DFT (PBEsol) gives a (110) film of Ta3MnRu2 (about 9 Å thick, with Fe for the outermost Mn) an E_vac − EF of 4.67 eV.
vdW-DF2 predicts that InMnCsCl6 (space group P312) (remark: doubtful) has a mh* (harmonic average over directions) of 5.099 mₑ.
DFT (LDA) predicts that a (100)-oriented surface of Sn3AuBa (space group I4mm) (5.0 Å film) (remark: doubtful: it includes the strain energy of another functional's geometry) has a specific surface energy of 0.73 J m-2.
r2SCAN+SOC predicts that a (100)-oriented surface of GaZnSr (space group Imm2) (9.2 Å film) (remark: doubtful: it includes the strain energy of another functional's geometry) has a specific surface energy of 0.92 J m-2.
vdW-DF-C09 gives neutral antisite magnesium on the zinc sublattice (MgZn) (14-fold site) in Zn9Cu3Mg (space group P-1) (26-atom cell) a near-Fermi-level density of states (DOS, window half-width ≈ 0.4 eV) of 0.275 states/eV per atom.
r2SCAN+SOC gives neutral antisite tantalum on the molybdenum sublattice (TaMo) in MoNbTaP3 (space group Amm2) (30-atom cell, from the pure elements) (remark: doubtful: it includes the strain energy of another functional's geometry) an E_f of -0.55 eV.
optB88-vdW gives Re substituting for Si in CsCl-type RuSi (space group Pm-3m) (1 in 16) (remark: doubtful: it includes the strain energy of another functional's geometry) an energy of substitution of 3.57 eV.
DFT (LDA) gives PbSnTi2Ta4 (space group C2) (remark: doubtful: it includes the strain energy of another functional's geometry) a heat of formation of 0.02 eV per atom.
DFT (LDA) gives a two-dimensional crystal of NbS2Br2 (space group C2/m) (3 layers) an E_vac − E_VBM of 5.75 eV.
hybrid DFT (HSE06) gives Cd9AlZn14O24 (space group P31m) a theoretical widest band gap in the vicinity of the Fermi level of 0.635 eV and a theoretical gap between the highest occupied and lowest unoccupied levels of 0.000 eV.
DFT (PBEsol) predicts that the (11-20) surface of LaAg2Zn (space group R-3m) (9.1 Å film) has a theoretical bandgap of 0.00 eV.
DFT (LDA) gives a neutral vacant germanium site (VGe) in Zn2GeO4 (space group R-3) (42-atom cell, from the pure elements) (remark: doubtful: it includes the strain energy of another functional's geometry) an E_f of 10.14 eV.
DFT (PBEsol) predicts that a neutral vacant lanthanum site (VLa) (next to 3 Pt) in Pt5IrLa8 (space group I-4) (28-atom cell) has a near-Fermi-level density of states (DOS, window half-width ≈ 0.4 eV) of 0.750 states/eV per atom.
r2SCAN+D3(BJ)-ATM gives a (001)-oriented surface of Ti2TaO6 (space group P42/mnm) (13.4 Å film) a specific surface energy of 1.49 J m-2.
DFT (PBEsol) gives a (100)-oriented surface of VGe2 (space group I4/mmm) (8.1 Å film) a net magnetic moment μ of 0.16 μB/atom.
hybrid DFT (HSE06) gives a (001)-oriented slab of AlNi2Pt6 (about 8 Å thick (on the ordered crystal's own axes)) a net magnetic moment μ of 0.43 μB/atom.
DFT (PBEsol) predicts that LaGe (space group P21/m) has a cell volume per atom of 26.0 Å³/atom. In experiments on LaGe (Cmcm), the volume is 26.46 Å³/atom (diffraction).
hybrid DFT (HSE06) gives an arsenic-on-germanium substitution (AsGe) (site 1 of 3) in Ni3PdSr2Ge4 (space group C222) (1 in 12) a near-Fermi-level density of states (DOS, window half-width ≈ 0.4 eV) of 0.398 states/eV per atom.
DFT (r2SCAN) gives RuFe3P4 (space group C2) a heat of formation of -0.16 eV per atom.
DFT (r2SCAN) predicts that In substituting for Tl in YPdTl (space group P31m) (1 in 9) has an energy of substitution of -0.53 eV.
rev-vdW-DF2 gives Po2Bi2Se (space group C2/m) a cell volume per atom of 34.2 Å³/atom.
DFT (PBEsol) predicts that a germanium-on-arsenic substitution (GeAs) (next to 4 Al) in ordered Ga0.25Al0.75P0.25As0.75 (space group Amm2) (1 in 18) (remark: doubtful: it relaxed to a cell whose proportions differ from the given one's by over 8%) has an energy of substitution of 1.88 eV.
DFT (PBEsol) predicts that AlTi8Sb2 (space group C2/m) (remark: without LO-TO splitting) has a highest-frequency Γ mode without LO–TO splitting of 325 1/cm.
DFT (LDA) predicts that a bismuth-on-tungsten substitution (BiW) in WO3 (space group P-421m) (1 in 8) has a theoretical widest band gap in the vicinity of the Fermi level of 1.086 eV and a theoretical gap between the highest occupied and lowest unoccupied levels of 0.000 eV. As measured, undoped WO3 (P21/c) has a band gap of 2.8 eV (approximate).
TM gives a mercury-on-copper substitution (HgCu) in Cu2CaO4 (space group Pmna) (1 in 8) a theoretical gap between the highest occupied and lowest unoccupied levels of 0.330 eV.
DFT (r2SCAN) gives a neutral Cu interstitial in H2CuFe2As2O10 (space group P-1) (34-atom cell) (remark: not the ground state) a net magnetic moment of the simulation cell (spin only) of 21 Bohr magnetons and a max. atomic spin moment ms of 3.976 Bohr magnetons.
DFT (r2SCAN) gives Ni2B (space group Pnma) a unit-cell edge length a of 5.204 Å, a unit-cell parameter b of 3.202 Å and a cell length c of 6.240 Å.
hybrid DFT (HSE06) predicts that Cs3Bi3S3TeSe2 (space group Cm) has a cell volume per atom of 33.6 Å³/atom.
MGGAC gives a bismuth-on-phosphorus substitution (BiP) (site 1 of 2) in ordered AlP0.4As0.4Sb0.2 (space group R3m) (1 in 8) a theoretical widest band gap in the vicinity of the Fermi level of 0.990 eV and a theoretical gap between the highest occupied and lowest unoccupied levels of 0.990 eV.
DFT (LDA) predicts that a bismuth-on-titanium substitution (BiTi) in MnTiTe4 (space group P-3m1) (1 in 4) has a near-Fermi-level density of states (DOS, window half-width ≈ 0.4 eV) of 0.687 states/eV per atom, a spin polarization near EF of -25.53 %, a net magnetic moment of the simulation cell (spin only) of 11.41 Bohr magnetons and a max. atomic spin moment ms of 3.029 Bohr magnetons.
DFT (PBEsol) predicts that Ga3AlP4 (space group C2221) has a theoretical widest band gap in the vicinity of the Fermi level of 1.466 eV and a theoretical gap between the highest occupied and lowest unoccupied levels of 1.466 eV.
DFT (r2SCAN) predicts that a neutral As vacancy (7-fold site) in Ba2SrAl2As4 (space group P-1) (36-atom cell) has a maximum change in position of a host atom of 0.209 Å.